Calculated properties

Ag₂PtSc (P4/mmm) | SevenNet-0 (machine-learned potential) | G_VRH: 26.21 GPa | E_VRH: 72.77 GPa | C11: 149.5 GPa | C12: 121.7 GPa | C13: 82.47 GPa | C33: 124.9 GPa
CrCo2 (Pnma) | DFT-HSE06 | calculated band gap: 0.0 eV
Cr₃Ti₃C₄ (P3m1) | DFT-r2SCAN | average DOS within approximately ±0.2 eV of the Fermi level: 0.419 states/eV per atom | degree of spin polarisation around EF: 39.30 % | max. atomic spin moment ms: 2.646 μ_B
OsF₆ (P-31m) | DFT-r2SCAN | average DOS within approximately ±0.2 eV of the Fermi level: 0.870 states/eV per atom | degree of spin polarisation around EF: 100 % | max. atomic spin moment ms: 1.511 μ_B
GaSe (Pnnm) | DFT-HSE06 | calculated minimum direct band gap: 2.191 eV | median optical transition energy: 4.476 eV [experiment: GaSe (ε, P-6m2): smallest direct gap = 2.13 eV (single crystal, 4.2 K, magneto-optical absorption)]
ZrAuAl (Imma) | PET-MAD-S 1.6 (machine-learned potential) | lowest q = 0 optical phonon frequency ν_opt (minus sign if imaginary): 50.39 cm⁻¹
TiKCs₂F₆ (Fm-3m), -0.75% biaxial strain in the (111) plane | DFT-PBEsol | degree of spin polarisation around EF: 100 % | max. atomic spin moment ms: 0.799 μ_B | mean in-plane normal stress in the tension-positive convention: -0.283 GPa
Al₂CaAs₂ (R-3m), +5.4% shear strain between [1-100] and [11-20] | DFT-PBEsol | E_strain: 9.962 meV/atom | stress in shear: 2.570 GPa
Pu2Pt2Ga (P4/mbm) | DFT-r2SCAN (remark: not the ground state) | average DOS within approximately ±0.2 eV of the Fermi level: 1.185 states/eV per atom | degree of spin polarisation around EF: 48.54 % | max. atomic spin moment ms: 4.706 μ_B
wolframite-type WFeO₄ | optB88-vdW | volume per atom: 11 Å³ per atom [experiment: volume = 11.26 Å³/atom (diffraction)]
PtHf₃S₂Se₆ (P2/m), -1% uniaxial strain along [010] | PET-OMat-S+D3(BJ) (machine-learned potential) | E_strain: 0.881 meV/atom | uniaxial stress σ (positive in tension): -1.212 GPa
CsCl-type CsBr (Pm-3m), -2.4% biaxial strain in the (110) plane, other dimensions held | DFT-HSE06 | calculated band gap: 5.7 eV [experiment: unstrained CsBr (Pm-3m): band gap = 7.3 eV]